{"compound": "BaCa2Cu2Si2", "space_group": "R-3m", "method": "optPBE-vdW", "V/N [Å^3/atom]": 26.8}
{"compound": "R-Nb2O5", "space_group": "C2/m", "system": "+1% biaxial strain in the (010) plane", "method": "r2SCAN", "V/N [Å^3/atom]": 14.2, "experiment": "unstrained Nb2O5 (C2/m): volume = 14.64 Å³/atom (diffraction)"}